First-principles data

SCAN gives In3CuNi2 [P-3m1] a DOS near EF (about ±0.2 eV) of 0.304 states/eV per atom.

r2SCAN0 predicts that ordered In0.5Al0.5P0.5Sb0.5 [R3m] has a cell volume per atom of 27.0 Å^3/atom.

PBEsol predicts that In5AsSb4 [I-4m2] (remark: without LO-TO splitting) has a highest-frequency Γ mode without LO–TO splitting of 194 cm⁻¹.

r2SCAN gives cubic spinel zinc orthogermanate a crystallographic density Dx of 6.148 g/cm³, an average nearest-neighbor distance ⟨dNN⟩ of 1.872 Å, a lattice parameter along the a axis of 8.329 Å and an avg. NN distance at the Ge site (4 neighbors) of 1.783 Å. Measurements on Zn2GeO4 (R-3) find a density of 4.823 g/cm³.

PET-MAD-S 1.6 (machine-learned potential) gives Al3Ga4N5AsP [Cm] a formation energy from the elements of -0.66 eV atom⁻¹.

LDA gives ordered Sn0.4Si0.1Ge0.5 [Cm] a DOS near EF (about ±0.2 eV) of 0.020 states/eV per atom.

PBEsol gives MoSr3O6 [C2/m] a calculated band-gap energy of 2.20 eV.

r2SCANh+SOC predicts that GaPSe3Te [P1] has a calculated band-gap energy of 1.48 eV.

r2SCAN gives ordered CaSe0.8Te0.2 [I4/m] (-3% biaxial strain in the (001) plane) a lattice parameter along the a axis of 9.239 Å, a unit cell dimension c of 6.107 Å, a crystallographic density Dx of 4.102 g/cm³, an average nearest-neighbor distance ⟨dNN⟩ of 2.871 Å, a distance from tellurium to the closest atom in its first coordination shell of 3.026 Å and a d_max from Te to its first coordination shell of 3.054 Å.

r2SCAN gives Al4Co5Ge [P4/mmm] a formation energy from the elements of -0.43 eV atom⁻¹.

r2SCAN predicts that Zn2PdBaSi [I4mm] (+1.5% shear strain between [110] and [001]) has a DOS near EF (about ±0.2 eV) of 0.432 states/eV per atom, an E_strained − E_unstrained of 0.515 meV per atom and a shear stress component of 0.548 GPa.

MACE-MPA-0 (machine-learned potential) predicts that ordered In0.25Al0.75Sb0.5As0.5 [Cm] has a G_VRH of 23.48 GPa, an E_VRH of 61.33 GPa, a Voigt-Reuss-Hill Poisson ratio ν_VRH of 0.306, an empirically estimated Vickers hardness of 3.546 GPa, a vL (polycrystal) of 4.367 km/s and a transverse acoustic velocity vT in polycrystalline form of 2.310 km/s.

r2SCAN+D3(BJ)-ATM gives copper indium selenide [P-4m2] a cell volume per atom of 24.3 Å^3/atom. In experiments on CuInSe2 (I-42d), the volume is 24.26 Å³/atom (diffraction).

GAM predicts that MgHgBeTe3 [Imm2] (remark: without LO-TO splitting) has a highest-frequency Γ mode without LO–TO splitting of 407 cm⁻¹.

r2SCAN predicts that Sc2SbSe [R-3m] has a ΘD (elastic) of 348.2 K.

N12-SX gives Al2CaP2 [R-3m] a calculated lowest direct band-gap energy E_dir of 2.308 eV and a hole conductivity effective mass (directional harmonic mean) of 0.242 mₑ.

PBEsol predicts that SnAg5 [R32] (remark: without LO-TO splitting) has a highest-frequency Γ mode without LO–TO splitting of 165 cm⁻¹.

r2SCAN gives In2GaAl2Sb5 [R3m] (remark: doubtful: the gap is so narrow that the bands may be inverted) a hole conductivity effective mass (directional harmonic mean) of 0.090 mₑ.

r2SCAN+rVV10 predicts that VRuF6 [R-3] has a calculated band-gap energy of 0.00 eV.

HSE06 predicts that LaZnSbN [R3m] (on the lattice of LaZnAsN) has a DOS near EF (about ±0.2 eV) of 0.293 states/eV per atom and a mean magnitude of the group velocity on the Fermi surface of 6.702 10⁵ m/s.

PBEsol predicts that PdCo2FeN [P4/mmm] has a transverse acoustic velocity vT in polycrystalline form of 3.454 km/s and a ΘD (elastic) of 522.3 K.

HISS predicts that ordered In0.4Ga0.4Al0.2P [I-4m2] has a calculated lowest direct band-gap energy E_dir of 2.581 eV and a hole conductivity effective mass (directional harmonic mean) of 0.262 mₑ.

rev-vdW-DF2 predicts that AgWNbTi [Pmmm] (on the lattice of TiNbWRu) has a calculated band-gap energy of 0.00 eV.

r2SCAN predicts that Cd2Zn4SeS5 [P1] has a cell volume per atom of 21.9 Å^3/atom.

HISS predicts that Cd2AsI [I-42d] (on the lattice of Cd2AsBr) has a lowest zone-center optical phonon frequency (negative if imaginary) of 23.62 cm⁻¹.

r2SCAN predicts that AlZnMg [F-43m] has a resistivity ρ at 300 K of 5.8 μΩ-cm.

LDA predicts that Cu2VS4 [P-42m] (+0.8% biaxial strain in the (001) plane) has a cell volume per atom of 19.2 Å^3/atom.

PBEsol predicts that Bi3Sn4Mg2As [Cm] has a cell volume per atom of 27.3 Å^3/atom.

optB88-vdW gives Si2Te [Cmcm] (at 4 GPa) a DOS near EF (about ±0.2 eV) of 0.216 states/eV per atom.

rVV10 gives MgGeS2 [P6_3mc] (remark: without LO-TO splitting) a highest-frequency Γ mode without LO–TO splitting of 375 cm⁻¹.

HSE06 predicts that PdSiS3 [C2/m] has a calculated lowest direct band-gap energy E_dir of 2.632 eV.

r2SCAN predicts that Li4PdYb [F-43m] (remark: doubtful) has a DOS near EF (about ±0.2 eV) of 0.801 states/eV per atom.